Simulation summary

triclinic C10H10Cl6CoN2 [P-1] was studied in r2SCAN+rVV10, where its enthalpy of formation equals -0.3 eV/atom.
Within DFT (r2SCAN), NdZnPO [R-3m] is found to have a C11 of 194 GPa, a C12 of 74.6 GPa, a C13 of 55.5 GPa, a C33 of 182 GPa, a C44 of 50.1 GPa and a C14 of -0.6 GPa.
tetragonal SnRuIrO6 [P42nm] was studied in DFT (r2SCAN), where its net magnetization equals 0.1 μB per atom.
Within r2SCAN+rVV10, monoclinic Fr3NpCl6 [C2/m] is found to have an electron density-of-states effective mass of 15 m_0, a NC (300 K) of 1.4e+21 cm⁻³, a CB1–CB2 separation within the CBM spin channel of 0.13 eV, a separation between the spin-up and spin-down conduction band minima of 0.35 eV, a hole DOS mass mdh of 13 m_0 and a Nv at 300 K of 1.2e+21 cm⁻³.
Within DFT (r2SCAN), LaPdAsO [P4/nmm] is found to have an average La Bader charge of 2.01 e, an average Pd Bader charge of -0.26 e, an average As Bader charge of -0.39 e and an average O Bader charge of -1.36 e.
Within DFT (r2SCAN), rhombohedral Sc4Ni2PtCu [R-3m] is found to have a Sc 3d projected DOS at the Fermi level (states/eV per Sc atom) of 0.49, a Ni 3d projected DOS at the Fermi level (states/eV per Ni atom) of 0.44, a Pt 5d projected DOS at the Fermi level (states/eV per Pt atom) of 0.13 and a Cu 3d projected DOS at the Fermi level (states/eV per Cu atom) of 0.079.
Within r2SCAN+rVV10, triclinic TlUH2Br8 [P-1] is found to have an electron density-of-states effective mass of 7.0 m_0, a NC (300 K) of 4.6e+20 cm⁻³, a CB1–CB2 separation within the CBM spin channel of 0.00 eV, a separation between the spin-up and spin-down conduction band minima of 0.45 eV, a hole DOS mass mdh of 21 m_0 and a Nv at 300 K of 2.5e+21 cm⁻³.
orthorhombic Ba2SrBi6Ta6O27 [Immm] was studied in DFT (r2SCAN), where its enthalpy of formation equals -2.6 eV/atom.
Within DFT (r2SCAN), rhombohedral LiBi(BO3)2 [R-3] is found to have a me* of 1.30 m_0.
Within DFT (r2SCAN), Si64F [P-43m] is found to have a D(EF) of 0.10 per eV per atom.
Within DFT (r2SCAN), tetragonal CaIr4Si2 [P42/mnm] is found to have an ε″ (interband, 0.5 eV) of 43, an ε″ (interband, 0.75 eV) of 27, an ε″ (interband, 1 eV) of 23, an ε″ (interband, 1.25 eV) of 23, an ε″ (interband, 1.5 eV) of 23 and an ε″ (interband, 2 eV) of 21.
triclinic C16H2Br2F10N4 [P-1] was studied in r2SCAN+rVV10, where its enthalpy of formation equals -0.6 eV/atom.
Within r2SCAN+rVV10, cubic NaTl2RuCl6 [Fm-3m] is found to have a me* of 1.70 m_0.
triclinic C15H11NO3S [P-1] was studied in r2SCAN+rVV10, where its average atomic basin volume of carbon from Bader analysis equals 10.3 Å³, its average atomic basin volume of hydrogen from Bader analysis equals 6.5 Å³, its average atomic basin volume of oxygen from Bader analysis equals 17.4 Å³, its average atomic basin volume of nitrogen from Bader analysis equals 11.8 Å³ and its average atomic basin volume of sulfur from Bader analysis equals 24.9 Å³.
MnNi3 [R-3m] was studied in DFT (r2SCAN), where its average atomic basin volume of manganese from Bader analysis equals 10.1 Å³ and its average atomic basin volume of nickel from Bader analysis equals 11.5 Å³.
Mg14HfCu [Amm2] was studied in DFT (r2SCAN), where its electron count per formula unit in the interstitial region equals 1.28.
hexagonal Rb2NaBi [P63/mmc] was studied in r2SCAN+rVV10, where its mn* parallel to the (001) plane equals 0.10 m_0 and its electron effective mass along c equals 0.15 m_0.
cubic UNi4Sn [F-43m] was studied in DFT (r2SCAN), where its magnitude of the spin contribution to the uranium magnetic moment in the presence of SOC equals 1.48 μB.
Y3SnS6 [Cmc21] was studied in DFT (r2SCAN), where its 4d orbital population per Y atom (occupied states) equals 1.7, its 5s orbital population per Sn atom (occupied states) equals 1.5, its centre of gravity of the occupied Sn 5s states with respect to the Fermi energy equals -7.15 eV, its 5p orbital population per Sn atom (occupied states) equals 1.9, its 3p orbital population per S atom (occupied states) equals 4.7 and its centre of gravity of the occupied S 3p states with respect to the Fermi energy equals -3.17 eV.
rhombohedral K2Ca2(CO3)3 [R3] was studied in r2SCAN shifted to the HSE06 gap, where its optical absorption edge at 1 μm⁻¹ (direct transitions only) equals 7.15 eV, its calculated onset–gap separation (E_onset − E_gap) equals 0.44 eV, its optical absorption edge at 10 μm⁻¹ (direct transitions only) equals 8.18 eV, its α_dir(589 nm) equals 0.00 per μm and its maximum theoretical PV efficiency for a 0.5-micrometer-thick absorber (direct absorption only) equals 0.0 %.
La2ZnTiO6 [P21/c] was studied in DFT (r2SCAN), where its me* equals 4.50 m_0.
Within DFT (r2SCAN), monoclinic Li6Ag5Zn [C2/m] is found to have an enthalpy of formation of -0.2 eV/atom.
hexagonal CrTa3S6 [P6322] was studied in DFT (r2SCAN), where its μ_0M_s equals 0.20 T and its spin polarization P at the Fermi energy equals 87 %. In experiments on CrTa3S6 (P6322), the saturation moment per atom is 0.273 μB (2 K, M(H) magnetometry).
tetragonal Pd8Au2As [P4/mmm] was studied in DFT (r2SCAN), where its ρλ along the worst axis equals 19.1 ×10⁻¹⁶ Ω m².